First-principles data

## AlGa4Ir (I4/mcm, no. 140), compare: elements
DFT-PBEsol results
GGA-PBEsol atomic volume: 16.41 Å³ per atom
PBEsol formation enthalpy ΔHf at 0 K: -0.334 eV atom⁻¹

## GeSiTi (Cmcm, no. 63), compare: mixture
DFT-PBEsol results
GGA-PBEsol atomic volume: 14.80 Å³ per atom
PBEsol formation enthalpy ΔHf at 0 K: -0.588 eV atom⁻¹

## Cu2GeTe3 (Imm2, no. 44), compare: mixture
DFT-PBEsol results
GGA-PBEsol atomic volume: 26.17 Å³ per atom
PBEsol formation enthalpy ΔHf at 0 K: -0.051 eV atom⁻¹
experiment: Cu2GeTe3 (phase not stated): formation enthalpy = -92 kJ/mol (298 K, EMF)

## IrO4Sr2 (I41/acd, no. 142), compare: mixture
DFT-PBEsol results
GGA-PBEsol atomic volume: 13.61 Å³ per atom
PBEsol formation enthalpy ΔHf at 0 K: -2.059 eV atom⁻¹
maximum atomic moment m_max at the PBEsol level: 0.00 μB
experiment: volume = 13.89 Å³/atom (diffraction)

## La31Bi (Pm-3m), compare: elements
DFT-PBEsol results
GGA-PBEsol atomic volume: 33.28 Å³ per atom
PBEsol formation enthalpy ΔHf at 0 K: -0.056 eV atom⁻¹

## Ti3AlN (Pm-3m), compare: structure
DFT-PBEsol results
GGA-PBEsol atomic volume: 13.64 Å³ per atom
PBEsol formation enthalpy ΔHf at 0 K: -1.035 eV atom⁻¹

## WMnPt6 (P4/mmm), compare: mixture
DFT-PBEsol results
GGA-PBEsol atomic volume: 14.82 Å³ per atom
PBEsol formation enthalpy ΔHf at 0 K: -0.258 eV atom⁻¹
maximum atomic moment m_max at the PBEsol level: 3.54 μB

## AsB24Ti11 (R-3m, no. 166), compare: mixture
DFT-PBEsol results
GGA-PBEsol atomic volume: 8.52 Å³ per atom
PBEsol formation enthalpy ΔHf at 0 K: -0.921 eV atom⁻¹

## C2GaV4 (Cmcm, no. 63), compare: mixture
DFT-PBEsol results
GGA-PBEsol atomic volume: 10.99 Å³ per atom
PBEsol formation enthalpy ΔHf at 0 K: -0.512 eV atom⁻¹
maximum atomic moment m_max at the PBEsol level: 0.00 μB

## Pd5Sr4Zn3 (P-6m2, no. 187), compare: mixture
DFT-PBEsol results
GGA-PBEsol atomic volume: 23.08 Å³ per atom
PBEsol formation enthalpy ΔHf at 0 K: -0.494 eV atom⁻¹

## MgSb2Sn (I-42d, no. 122), compare: mixture
DFT-PBEsol results
GGA-PBEsol atomic volume: 34.33 Å³ per atom
PBEsol formation enthalpy ΔHf at 0 K: -0.094 eV atom⁻¹

## Y4Co4Ga (C2/m), compare: mixture
DFT-PBEsol results
GGA-PBEsol atomic volume: 18.29 Å³ per atom
PBEsol formation enthalpy ΔHf at 0 K: -0.318 eV atom⁻¹
maximum atomic moment m_max at the PBEsol level: 0.00 μB